Computed values

With HSE06, we obtain for BaMnNiAs2 in I-4m2 (spins up-up-down) (remark: doubtful) an energy relative to the ferromagnetically initialized state of 19.17 meV per Mn atom.
Calculations on Mg7S5Se2 in R-3m, rhombohedral (under biaxial strain of -2.4% in the (0001) plane) with HSEsol yield a calculated electronic band gap of 2.7 eV.
Experiment gives Ru (P63/mmc) a volume of 13.57 Å³/atom (diffraction). Calculations on Ru with PBEsol yield a V/N of 13 Å^3/atom.
Calculations on C7H6As2 in P21, monoclinic with DSH yield a calculated electronic band gap of 3.5 eV.
With PBEsol, we obtain for W3MoO12 in I4mm, tetragonal a median optical transition energy E_med of 4.300 eV.
With AM05, we obtain for Ba2MoWO8 in I-4, tetragonal (remark: doubtful: it includes the strain energy of another functional's geometry) an E_f of -2.6 eV per atom.
Calculations on Ag2HgSiSe4 in Pmn21, orthorhombic with PBEsol yield a V/N of 25 Å^3/atom.
Calculations on V4Mn3Ru in Pmmm, orthorhombic with MS-PBEl yield an E_f of -0.3 eV per atom.
Calculations on HfFe2 in Fd-3m, cubic with WC yield a density of states within about 0.2 eV of the Fermi energy of 0.858 states/eV per atom, a near-EF spin polarization of -3.36 % and a maximum site-projected spin moment of 1.703 Bohr magnetons.
Calculations on PbZnSe2 in I-42d with r2SCAN yield a directionally averaged hole effective mass (harmonic mean) of 0.836 m₀.
Calculations on TaWNb2Si4As4 in I4mm (on the lattice of TaWNb2Si4P4) with PBEsol yield a bulk modulus K of 234 GPa.
Calculations on MgHg2S2Se in Cmc21 with PET-OMat-S (machine-learned potential) yield an E_f of -0.5 eV per atom.
Calculations on NpNi2Si2 in I4/mmm, tetragonal with r2SCAN (remark: doubtful: the cell isn't fully relaxed) yield a V/N of 15 Å^3/atom.
Calculations on NaUO4 in R-3m, rhombohedral (under biaxial strain of +3.6% in the (0001) plane) with HSE12s yield a density of states within about 0.2 eV of the Fermi energy of 0.189 states/eV per atom, an E_strain of 28.81 meV per atom and a ⟨σ∥⟩ (tension positive) of 9.130 GPa.
With PBEsol, we obtain for Fe4As3PSe4 in P1, triclinic (P1 ordering, 50% unlike pairs) a V/N of 15 Å^3/atom.
With r²SCAN+rVV10, we obtain for Sr2NiPd in P63/mmc, hexagonal a V/N of 31 Å^3/atom.
Calculations on Mn3Co in P63/mmc, hexagonal with rev-vdW-DF2 yield a calculated electronic band gap of 0.0 eV.
Calculations on Zr3TiO8 in P-43m, cubic with HSE06 yield a V/N of 11 Å^3/atom.
With r2SCAN, we obtain for PdAuAl2 in P-3m1, trigonal (lattice parameters set to PdAuIn2 values) a bulk modulus K of 24 GPa.
Calculations on Co2HfZr2S8 in C2/m, monoclinic with PET-OMat-S (machine-learned potential) yield a wavenumber of the lowest-lying optical phonon at the Brillouin zone centre (negative if imaginary) of 94.35 cm⁻¹.
With LDA, we obtain for AlGa3S4Cl4 in Cm, monoclinic (remark: doubtful) a directionally averaged hole effective mass (harmonic mean) of 1.518 m₀.
With LDA, we obtain for CaAg2SnSe4 in I-42m, tetragonal a V/N of 28 Å^3/atom.
With PBEsol+U+D4, we obtain for Ba2SrUO6 in R-3, rhombohedral a calculated electronic band gap of 3.5 eV.
Calculations on Sn3Ge3Cl16 in P1, triclinic (+3% strain applied along the [100] axis) with rVV10 yield a directionally averaged hole effective mass (harmonic mean) of 1.419 m₀, an E_strain of 2.029 meV per atom and a σ_uniaxial (tensile > 0) of 0.799 GPa.